DFT results

At the r2SCAN+U level, CdInMoO4 (space group Imma) shows a volume per atom of 13.6 A^3/atom. At the r2SCAN meta-GGA level, Cu2Ru2O5 (space group Pna21) shows a volume per atom of 10.5 A^3/atom. According to r2SCAN+U, KBaFe3O6 (space group P21) has a volume per atom of 15.6 A^3/atom. According to GGA-PBEsol, ErCrCoSi2 (space group P4/nmm) has a volume per atom of 14.7 A^3/atom. At the r2SCAN meta-GGA level, WFeSi2 (space group P-6m2) shows a volume per atom of 13.4 A^3/atom. According to r2SCAN+rVV10, CdIn2SnSb4 (space group P2221) has a volume per atom of 34.5 A^3/atom. According to r2SCAN meta-GGA, NaSmAu5Al6 (space group I4mm) has a volume per atom of 19.6 A^3/atom. According to r2SCAN+rVV10, Sr3MoTe5 (space group P-1) has a volume per atom of 33.4 A^3/atom. At the r2SCAN+rVV10 level, Mg2In2Te5 (space group R-3m) (spin-restricted) shows a volume per atom of 32.3 A^3/atom. At the r2SCAN+U level, Li2CuVO4 (space group Imma) shows a volume per atom of 9.1 A^3/atom. At the r2SCAN meta-GGA level, MgMo2B2 (space group Cmmm) shows a volume per atom of 11.9 A^3/atom. According to r2SCAN+rVV10, InMoO4(O2) (space group P21/c) has a volume per atom of 12.8 A^3/atom. According to r2SCAN meta-GGA, Al2Ge3N4 (space group P1) has a volume per atom of 13.2 A^3/atom. According to r2SCAN meta-GGA, Ca5Pd3Te2 (space group Cmcm) has a volume per atom of 27.3 A^3/atom. According to r2SCAN+rVV10, RuIrTaSe6 (space group Cm) has a volume per atom of 19.8 A^3/atom. According to r2SCAN+rVV10, V3Te2Se (space group Cmcm) has a volume per atom of 21.1 A^3/atom. At the r2SCAN meta-GGA level, Ta3O2 (space group P4/mmm) shows a volume per atom of 14.4 A^3/atom. At the r2SCAN meta-GGA level, BaSnRuO5 (space group P-1) shows a volume per atom of 13.9 A^3/atom. According to r2SCAN meta-GGA, NaCoC (space group Cmce) has a volume per atom of 14.0 A^3/atom. At the r2SCAN+U+rVV10 level, TiW2O7 (space group Pc) shows a volume per atom of 11.7 A^3/atom. According to r2SCAN+rVV10, GaGeF7 (space group C2221) has a volume per atom of 10.9 A^3/atom. According to r2SCAN meta-GGA, Ba3BiSnO4 (space group P4/nmm) has a volume per atom of 21.6 A^3/atom. At the r2SCAN meta-GGA level, MgNi2Pd5 (space group P4/mmm) shows a volume per atom of 14.1 A^3/atom. According to r2SCAN meta-GGA, W4CrFePtCu (space group P-1) has a volume per atom of 14.6 A^3/atom. According to r2SCAN meta-GGA, YMo2N5 (space group Cmce) has a volume per atom of 10.8 A^3/atom. According to r2SCAN meta-GGA, Cu7MgRh6O14 (space group R-3) has a volume per atom of 11.6 A^3/atom. According to r2SCAN meta-GGA, defect chalcopyrite CdGa2Te4 has a volume per atom of 32.8 A^3/atom. In the lab, it shows a volume of 31.32 Å³/atom (diffraction). According to r2SCAN meta-GGA, Cu5C2S (space group P-1) has a volume per atom of 12.9 A^3/atom. According to r2SCAN+rVV10, SrHgS2 (space group R-3m) has a volume per atom of 33.2 A^3/atom. According to r2SCAN meta-GGA, ReMn (space group P-6m2) (no spin) has a volume per atom of 12.8 A^3/atom. At the r2SCAN meta-GGA level, LuCr4Si2 (space group Pnnm) shows a volume per atom of 15.1 A^3/atom. At the r2SCAN meta-GGA level, Li2Mn3Al3B16 (space group P6/mmm) shows a volume per atom of 8.3 A^3/atom.